DFT results

[PBEsol] ThRu3Si2 (P6/mmm), +1% biaxial strain in the (11-20) plane: density of states within about 0.2 eV of the Fermi level = 0.678 states/eV per atom, energy relative to the unstrained cell = 3.919 meV/atom, mean in-plane stress, positive in tension = 3.637 GPa
[r²SCAN] Lu1 O6 Sc2 Y1 (Imm2): lowest optical phonon at the zone centre (negative if imaginary) = -102.5 cm⁻¹, mean electronic relative permittivity = 4.346, long-wavelength refractive index (mean over directions) = 2.085
[PBE] Pb1 Se4 W1 (I4_1/a) (remark: doubtful: it includes the strain energy of another functional's geometry): energy of formation = -0.22 eV per atom
[rigid-ion Morse (force field)] Ge1 O4 Zr1 (Pmma): volume = 12.4 Å³ per atom [expt.: Ge1 O4 Zr1 (I41/a): volume 10.41 Å³/atom (diffraction)]
[PBE] AuCu3-type ScIn3: volume = 23.5 Å³ per atom [expt.: volume 22.18 Å³/atom (diffraction)]
[PBE+D3(BJ)] Bi1 Sb1 Se2 Te1 (R3m), under biaxial strain of +0.75% in the (0001) plane: energy relative to the unstrained cell = 0.774 meV/atom, mean in-plane stress, positive in tension = 0.568 GPa
[PET-MAD-S 1.6 (machine-learned potential)] C12 Li1 Zn1 (P6/mmm): elastic constant C11 = 533.4 GPa, elastic constant C12 = 107.1 GPa, elastic constant C13 = -10.76 GPa, elastic constant C33 = 28.79 GPa, elastic constant C44 = -0.50 GPa
[PBEsol] Ge2 O8 Sn1 Ti1 (Cmmm), at the lattice parameters of HfSnGe2O8: calculated smallest direct gap = 1.648 eV
[HSE06@PBE] Ga3 H2 N3, 2D slab: calculated smallest direct gap = 2.462 eV
[GLLB-SC] Cu2 S2 Se2 W1, 2D slab, isotropic in-plane strain of +1.6%: mean electron mass = 1.13 electron masses
[MACE-MPA-0 (machine-learned potential)] C1 Ge1 Si1 Sn1 (P3m1), uniaxial strain ε = +1.2% along [0001]: volume = 18.8 Å³ per atom
[PBEsol] β-Si3N4 (P6_3/m), under biaxial strain of +1% in the (0001) plane: hole mass (harmonic mean over directions) = 1.060 m_e, energy relative to the unstrained cell = 3.451 meV/atom, mean in-plane stress, positive in tension = 5.411 GPa